r2SCAN meta-GGA gives WFe5 (space group P-62m) (remark: doubtful) a density of states within about 0.2 eV of the Fermi level of 1.124 states/eV per atom.

r2SCAN meta-GGA predicts that GaIn2P2As (space group Immm) (at 10 gigapascals) has a density of states within about 0.2 eV of the Fermi level of 0.448 states/eV per atom.

DFT (PBEsol) predicts that NbFeO3 (space group R-3) has a density of states within about 0.2 eV of the Fermi level of 0.659 states/eV per atom, a spin polarisation near the Fermi level of -82.15 % and a largest spin moment on one atom of 3.263 μB.

DFT (PBEsol) predicts that MnNi3Co (space group I4mm) has a density of states within about 0.2 eV of the Fermi level of 1.317 states/eV per atom, a spin polarisation near the Fermi level of -47.36 % and a largest spin moment on one atom of 3.188 μB.

DFT-LDA gives Al2PtIrMg4 (space group P-6m2) ((0001) biaxial strain, ε = +2%) a density of states within about 0.2 eV of the Fermi level of 0.501 states/eV per atom.

vdW-DF3-opt2 predicts that CuCsAs (space group C2/m) ((100) biaxial strain, ε = -1.5%) has a density of states within about 0.2 eV of the Fermi level of 0.671 states/eV per atom.

r2SCAN meta-GGA gives TiMn2S4 (space group Cm) (+1.6% (001) biaxial strain, out-of-plane dimension fixed) a density of states within about 0.2 eV of the Fermi level of 0.232 states/eV per atom, a spin polarisation near the Fermi level of 79.36 %, a largest spin moment on one atom of 4.372 μB, an energy relative to the unstrained cell of 3.837 meV/atom and a mean in-plane stress, positive in tension of 2.201 GPa.

DFT (PBEsol) predicts that Cu2Gd (space group Imma) has a density of states within about 0.2 eV of the Fermi level of 0.709 states/eV per atom, a spin polarisation near the Fermi level of -13.71 % and a largest spin moment on one atom of 7.025 μB.

mBEEF gives TiZr4Se5 (space group C2/m) a density of states within about 0.2 eV of the Fermi level of 0.501 states/eV per atom.

revTPSS predicts that AuNi2ZrHf (space group Cmmm) (+2% (001) biaxial strain, out-of-plane dimension fixed) (remark: doubtful) has a density of states within about 0.2 eV of the Fermi level of 0.628 states/eV per atom.

TM predicts that Ti2FeIr2PdTl2 (space group P-4m2) has a density of states within about 0.2 eV of the Fermi level of 0.443 states/eV per atom.

r2SCAN meta-GGA gives Ti3Ag3Pd2 (space group R-3m) a density of states within about 0.2 eV of the Fermi level of 0.969 states/eV per atom, a spin polarisation near the Fermi level of 21.35 % and a largest spin moment on one atom of 0.693 μB.

DFT-LDA predicts that PbNb5 (space group Cmmm) has a density of states within about 0.2 eV of the Fermi level of 0.867 states/eV per atom.

DFT (PBEsol) predicts that PdHfZr2Si4 (space group Pm) has a density of states within about 0.2 eV of the Fermi level of 0.510 states/eV per atom.

r2SCAN meta-GGA gives NbTiO4 (space group I-4m2) (shear strain of +6.75% between the [100] and [001] directions) a density of states within about 0.2 eV of the Fermi level of 0.348 states/eV per atom, a spin polarisation near the Fermi level of 77.02 %, a largest spin moment on one atom of 0.527 μB, an energy relative to the unstrained cell of 2.693 meV/atom and a shear stress of 1.811 GPa.

TM predicts that AgSr5 (space group P4/mmm) ((100) biaxial strain, ε = +2%) has a density of states within about 0.2 eV of the Fermi level of 1.231 states/eV per atom.

DFT-LDA gives In2ZnSiO4 (space group C2/m) (+4.5% biaxial strain in the (001) plane) a density of states within about 0.2 eV of the Fermi level of 0.054 states/eV per atom.

DFT (PBEsol) predicts that MoTa7 (space group P4/mmm) ((001) biaxial strain, ε = -1%) has a density of states within about 0.2 eV of the Fermi level of 1.177 states/eV per atom and a mean in-plane stress, positive in tension of -3.005 GPa.

DFT (PBEsol) predicts that TiTa4Fe5 (space group P4/mmm) (+1.2% biaxial strain in the (001) plane) (remark: doubtful) has a density of states within about 0.2 eV of the Fermi level of 0.770 states/eV per atom, a spin polarisation near the Fermi level of 70.07 % and an energy relative to the unstrained cell of 4.054 meV/atom.

N12 gives IrRhSrGe2 (space group I-4m2) ((110) biaxial strain, ε = +1%) a density of states within about 0.2 eV of the Fermi level of 0.303 states/eV per atom, an energy relative to the unstrained cell of 2.258 meV/atom and a mean in-plane stress, positive in tension of 2.176 GPa.

HSE06 hybrid DFT gives Ni7Pt (space group P-6m2) ((0001) biaxial strain, ε = +1.2%) (remark: doubtful: the cells may be in different spin or electronic states, so their differences needn't come from the stated change) a density of states within about 0.2 eV of the Fermi level of 0.293 states/eV per atom, a spin polarisation near the Fermi level of -28.35 % and a largest spin moment on one atom of 0.958 μB.

DFT-LDA gives Sc2SeTe2 (space group R-3m) ((0001) biaxial strain, ε = +2.4%) a density of states within about 0.2 eV of the Fermi level of 0.091 states/eV per atom, an energy relative to the unstrained cell of 8.185 meV/atom and a mean in-plane stress, positive in tension of 2.211 GPa.

DFT (PBEsol) predicts that LaAg4In (space group Cmmm) has a density of states within about 0.2 eV of the Fermi level of 0.488 states/eV per atom.

optB88-vdW predicts that TiHf2TaSi4 (space group Pmmm) (+0.75% uniaxial strain along [100]) has a density of states within about 0.2 eV of the Fermi level of 0.516 states/eV per atom.

MVS gives InCuMn2 (space group F-43m) a density of states within about 0.2 eV of the Fermi level of 0.410 states/eV per atom, a mean Fermi velocity of 4.765 10⁵ m/s, a spin polarisation near the Fermi level of -4.61 % and a largest spin moment on one atom of 3.939 μB.

DFT (PBEsol) predicts that NpOSe (space group P4/nmm) (+2.4% uniaxial strain along [100]) (remark: doubtful) has a density of states within about 0.2 eV of the Fermi level of 2.018 states/eV per atom and a spin polarisation near the Fermi level of 99.57 %.

r2SCAN meta-GGA gives Co2MoTi3Si3 (space group Amm2) ((001) biaxial strain, ε = -1%) a density of states within about 0.2 eV of the Fermi level of 0.527 states/eV per atom, an energy relative to the unstrained cell of 3.044 meV/atom and a mean in-plane stress, positive in tension of -3.711 GPa.

r2SCAN meta-GGA predicts that AlAg2MgBa (space group I-4m2) (+1% uniaxial strain parallel to [110]) has a density of states within about 0.2 eV of the Fermi level of 0.535 states/eV per atom, an energy relative to the unstrained cell of 0.194 meV/atom and a uniaxial stress, positive in tension of 0.271 GPa.

Experiment gives PtMn3 (Pm-3m) an ordered moment of 3 μB (for Mn, give or take 0.3, at 77 K, by neutron diffraction, on a powder). TM gives PtMn3 (space group Pm-3m) (magnetic ordering: UUD) a density of states within about 0.2 eV of the Fermi level of 0.646 states/eV per atom, a mean Fermi velocity of 3.577 10⁵ m/s, a spin polarisation near the Fermi level of -18.63 % and a largest spin moment on one atom of 3.034 μB.

DFT-LDA gives LiCu2Au (space group I-4m2) (lattice fixed to that of AuCu2Mg) a density of states within about 0.2 eV of the Fermi level of 0.289 states/eV per atom and a mean Fermi velocity of 9.322 10⁵ m/s.

r2SCAN+D3(BJ) predicts that PdNO2F6 (space group Cmmm) has a density of states within about 0.2 eV of the Fermi level of 0.517 states/eV per atom, a spin polarisation near the Fermi level of -92.32 % and a largest spin moment on one atom of 0.390 μB.

rev-vdW-DF2 predicts that Sn2TaSSe5 (space group P3m1) ((0001) biaxial strain, ε = -1.5%) has a density of states within about 0.2 eV of the Fermi level of 0.270 states/eV per atom, an energy relative to the unstrained cell of 4.800 meV/atom and a mean in-plane stress, positive in tension of -2.171 GPa.